Calculated properties

According to r2SCAN+rVV10, orthorhombic Br2 Cl2 Nb1 (Immm, no. 71) has a net spin moment of 0.0 Bohr magnetons per atom.

According to r2SCAN, CaB2O4 (C2/c) has a mass per unit volume of 2.72 g/cm^3, a signed distance to the hull of all other phases (positive above) of 20 meV atom⁻¹ and a cohesive energy per atom of 6.57 eV atom⁻¹. In experiments on CaB2O4 (calciborite, Pccn), the density is 2.88 g/cm³ (measured specific gravity).

According to HSE06, cubic K1 Na1 S1 (P-43m, no. 215) has a theoretical energy band gap of 3.4 eV.

At the r2SCAN level, tetragonal Au2 In1 La1 Si1 (I4mm, no. 107) shows an enthalpy of formation of -0.6 eV atom⁻¹.

At the an independent-particle absorption spectrum (r2SCAN+D4, shifted to HSE06's gap) level, triclinic C8H6O4S2 (P-1, no. 2) (gap: HSE06, wavelength: 589, thickness: 500) shows a theoretical blueshift of the optical absorption onset from the electronic band gap of 0.01 eV, an α(589 nm) of 0.00 per μm, a maximum theoretical power conversion efficiency (PCE) of a solar absorber layer 500 nm thick of 9.6 %, a refractive index at a wavelength of 589 nm of 2.04 and a birefringence at a wavelength of 589 nm of 0.709.

According to HSE06, monoclinic F8 Pd1 Ti1 (C2, no. 5) has a theoretical energy band gap of 3.5 eV.

According to r2SCAN, tetragonal Fe3 Pt1 (P4/mmm, no. 123) has a largest site-resolved magnetic moment of 3.13 μB, a magnetization of 2.07 T, a Fermi-level spin polarization magnitude of 55 % and a magnetic energy difference ΔE = E_other − E_FM (lowest-energy other order) of 143 meV per magnetic atom. As measured, Fe3 Pt1 (Cu3Au (L1_2) type, ordered, Pm-3m) has a saturation moment per atom of 2.2 μB (extrapolated to 0 K, magnetization). As measured, Fe3 Pt1 (ordered fcc, Pm-3m) has an ordered moment of 2.7 μB (for Fe).

At the PBE level, hexagonal Br1 K1 (P63/mmc, no. 194) shows an average volume per atom of 46 Å³ per atom. When Br1 K1 (Fm-3m) is measured, the volume is 35.94 Å³/atom (diffraction).